According to rev-vdW-DF2, 2H-tungsten(IV) sulfide has a volume of 18 Å³/atom. In the lab, it shows a volume of 17.68 Å³/atom (diffraction).
At the LDA level, monoclinic Ru2Rh (space group C2/c, monoclinic) shows a volume of 13 Å³/atom.